Simulation summary

C (space group C2/m) by DFT (PBEsol) → calculated lowest direct bandgap 4.562 eV [experimental value: C (diamond, Fd-3m): smallest direct gap 7.3 eV (298 K)]
tetragonal ZrSeS (space group P-4m2, #115) by WC (remark: doubtful: the gap is so narrow that the bands may be crossed or inverted) → calculated lowest direct bandgap 0.048 eV
Mg2Hg2S3Te (space group R3m) by DFT (r2SCAN) (remark: doubtful: the gap is so narrow that the bands may be crossed or inverted) → calculated lowest direct bandgap 0.139 eV
BaSiO3 (space group P212121), -3.6% biaxial strain in the (100) plane by hybrid DFT (HSE06) → calculated lowest direct bandgap 6.599 eV
orthorhombic Ge2SeTe (space group Pmn2_1, #31) by r2SCANh → calculated lowest direct bandgap 1.179 eV
triclinic C15H10O2 (space group P-1, #2) by DD-r2SCANH → calculated lowest direct bandgap 3.494 eV
monoclinic C6Cl4S4 (space group P2_1/c, #14), -1.2% uniaxial strain along [001] by DD-r2SCANH → calculated lowest direct bandgap 3.202 eV
CsLiTeBr4Cl2 (space group C2) by DD-r2SCANH → calculated lowest direct bandgap 4.476 eV
trigonal Sn4GeS4Se6 (space group P3m1, #156) by DFT (LDA) (remark: doubtful: the gap is so narrow that the bands may be crossed or inverted) → calculated lowest direct bandgap 0.489 eV
Rb3NbO4 (space group I-42m), +4.5% biaxial strain in the (100) plane, other dimensions held by GW (G₀W₀@PBEsol) → calculated lowest direct bandgap 4.835 eV
cubic Xe (space group Fm-3m, #225) by HISS+SOC → calculated lowest direct bandgap 7.386 eV [experimental value: Xe (solid, Fm-3m): band gap 9.33 eV]
MgAg2SiS2Se2 (space group C2) by hybrid DFT (HSE06) → calculated lowest direct bandgap 2.299 eV, mh* (harmonic average over directions) 0.971 m₀
X2 phase Y2SiO5 by OFR2 → calculated lowest direct bandgap 4.889 eV [experimental value: optical gap 6.69 eV (8 K)]
tetragonal Cd2HgZn2Te5 (space group I-4m2, #119) by TASK → calculated lowest direct bandgap 1.592 eV
trigonal Cs3RbK2Sb2 (space group P3m1, #156) by hybrid DFT (HSE06) → calculated lowest direct bandgap 0.858 eV
rhombohedral Cs3K2AuBi2 (space group R-3m, #166) by DFT (PBEsol) → calculated lowest direct bandgap 0.960 eV